First-principles data

MgGa4O7 (C2/c), at 3 GPa by HSE06 → theoretical band gap 4.62 eV
alpha-AgGaO2 (R-3m), +4.5% shear strain between [11-20] and [0001] by r2SCAN (remark: without LO-TO splitting) → highest zone-center phonon 669 cm⁻¹; vs experiment: unstrained AgGaO2 (3-layer polytype, R-3m): highest zone-centre phonon = 674 cm⁻¹ (powder, Raman)
LaScPt2Zn (I-4m2), +3% biaxial strain in the (001) plane, other dimensions held by r2SCAN → lowest optical phonon at the zone centre (negative if imaginary) 59.01 cm⁻¹
LiIn2AlCl6 (Fm-3m) by rSCAN → volume 23.1 Å³ per atom
HfZrSi2O8 (I-4), -2.4% biaxial strain in the (001) plane by PET-OMat-S (machine-learned potential) → energy relative to the unstrained cell 18.09 meV/atom, mean in-plane stress, positive in tension -12.35 GPa
La2Rh3Ge (R-3m), -3% biaxial strain in the (0001) plane by PET-OMat-S (machine-learned potential) → lowest optical phonon at the zone centre (negative if imaginary) 71.59 cm⁻¹
InAl4As3Sb2 (Imm2) by r2SCAN → longitudinal speed of sound in a polycrystal 5.064 km/s, transverse speed of sound in a polycrystal 2.872 km/s, elastic Debye temperature 318.9 K
Ti3HfCN3 (P4/mmm) by optB88-vdW → theoretical band gap 0.00 eV
Hf2ZrSnSe8 (P3m1), +3.6% shear strain between [11-20] and [0001] by M08-SO → theoretical smallest direct gap 3.653 eV
K4NaLi3S2Se2 (Fmm2) by PET-OMAD-S (machine-learned potential) → transverse speed of sound in a polycrystal 2.477 km/s, elastic Debye temperature 285.6 K
Sr4P2HBr (R-3m) by r2SCAN → lowest optical phonon at the zone centre (negative if imaginary) 41.15 cm⁻¹, mean electronic relative permittivity 5.184, long-wavelength refractive index (mean over directions) 2.277
Ca2AlBiO6 (I4/m), on the lattice of Sr2AlBiO6 by HSE06 → theoretical band gap 2.54 eV
WMoS4 (P-6m2) by vdW-DF-cx → volume 17.6 Å³ per atom
LaBrClI (Pm) by HSE06 → lowest optical phonon at the zone centre (negative if imaginary) 58.31 cm⁻¹
Zn2Hf2SO5 (P1) by r2SCAN → mean electronic relative permittivity 4.990, long-wavelength refractive index (mean over directions) 2.234
InB4NAs4 (R3m), -1.2% biaxial strain in the (10-10) plane by HSE06 → theoretical band gap 1.06 eV
VIr3 (Pm-3m) by r2SCAN (remark: without LO-TO splitting) → highest zone-center phonon 185 cm⁻¹
NbBSe (R-3m) by optB86b-vdW → volume 15.1 Å³ per atom
Ta2VFe2Co (C2/m) by PBEsol → energy of mixing from Ta2VFe3 and Ta2VCo3 in the R-3m structure -1.157 meV/atom, Poisson's ratio (Hill average) 0.309, longitudinal speed of sound in a polycrystal 5.668 km/s, transverse speed of sound in a polycrystal 2.981 km/s, elastic Debye temperature 424.1 K
Pt5Au4 (I4/mmm) by r2SCAN → lattice constant a 8.572 Å, lattice constant c 3.970 Å, density 20.07 g/cm³, mean distance to the nearest neighbour 2.820 Å, mean distance from Pt to its 12 nearest neighbours 2.834 Å
In2Ga3N5 (I-4m2) by GFN1-xTB (tight binding) → elastic constant C44 52.91 GPa, Poisson's ratio (Hill average) 0.298, Vickers hardness (empirical estimate) 6.347 GPa, longitudinal speed of sound in a polycrystal 4.995 km/s, transverse speed of sound in a polycrystal 2.680 km/s, elastic Debye temperature 365.9 K
YSbO4 (I41/a) by HSE06 (remark: without LO-TO splitting) → highest zone-center phonon 752 cm⁻¹
CdZn5S4Te2 (P3m1) by SCAN → hole mass (harmonic mean over directions) 0.296 m_e
Ga4C3 (R-3m), -0.8% biaxial strain in the (0001) plane by HSE06 → volume 12.2 Å³ per atom
CaAuLi (Imm2), at 6 GPa by PET-OMat-S (machine-learned potential) (remark: without LO-TO splitting) → highest zone-center phonon 417 cm⁻¹
Pb2GeSn (R-3m) by rev-vdW-DF2 → formation energy 0.20 eV per atom
Sc2PbGe (Pm) by r2SCAN → volume 22.2 Å³ per atom
CrSbF6 (R-3), +3% shear strain between [1-100] and [0001] by r2SCAN (remark: doubtful: it relaxed to a cell whose proportions differ from the given one's by over 8%; without LO-TO splitting) → highest zone-center phonon 565 cm⁻¹
Ge2Se3 (R-3m) by rVV10 → lowest optical phonon at the zone centre (negative if imaginary) 33.58 cm⁻¹
Zr5VN6 (P-3m1) by rMS-RPBEl (remark: not the ground state; doubtful) → density of states within about 0.4 eV of the Fermi level 0.463 states/eV per atom
MgAuCu2 (I-4m2) by PBEsol → bulk modulus 123 GPa
WHfNbO6 (P312) by PET-OMat-S (machine-learned potential) (remark: without LO-TO splitting) → highest zone-center phonon 697 cm⁻¹